At the GFN1-xTB (tight binding) level, MoSSe (P-6m2, No. 187) ((0001)-plane biaxial strain: -0.8%) (remark: doubtful: it relaxed to a cell whose proportions differ from the given one's by over 8%) shows a V/N of 18.7 Å^3/atom. At the PBEsol level, cubic tripotassium antimonide (1 GPa) shows a V/N of 34.5 Å^3/atom. Experimentally, K3Sb (Fm-3m) at ambient pressure has a volume of 38.29 Å³/atom (diffraction). At the BLYP level, Nb5TaC6 (R32, No. 155) (3 GPa) shows a V/N of 12.0 Å^3/atom. According to r2SCAN, NiCu2Zn (P4/mmm) (+1% biaxial strain in the (001) plane) has a V/N of 11.6 Å^3/atom. Experimentally, unstrained NiCu2Zn (P4/mmm) has a volume of 12.01 Å³/atom (diffraction). At the CHGNet 0.3.0 (machine-learned potential) level, elemental manganese (Mn) (Fmmm, No. 69) shows a V/N of 10.9 Å^3/atom. Experiment gives Mn (I-43m) a volume of 12.21 Å³/atom (298 K, diffraction). According to Stillinger-Weber (force field), Cd4Hg2STe5 (P3m1) (-2% uniaxial strain along [0001]) has a V/N of 31.9 Å^3/atom. According to PBE, C15 Pd2Ca (Fd-3m, No. 227) has a V/N of 19.5 Å^3/atom. According to PBEsol, ordered In0.25Al0.75As (P2/m, No. 10) (5 GPa) has a V/N of 18.4 Å^3/atom. According to PBE, Ge2ZrHfO6 (Amm2, No. 38) has a V/N of 14.4 Å^3/atom. According to AM05, SrGeN2 (P4/nmm, No. 129) has a V/N of 14.2 Å^3/atom. According to SevenNet-l3i5 (machine-learned potential), Pb2OFCl (Cmme, No. 67) has a V/N of 22.1 Å^3/atom. As measured, it has a volume of 20.61 Å³/atom (diffraction). According to PBE, BiGaPt2Mn2 (R3m, No. 160) (spin polarization neglected) has a V/N of 18.7 Å^3/atom.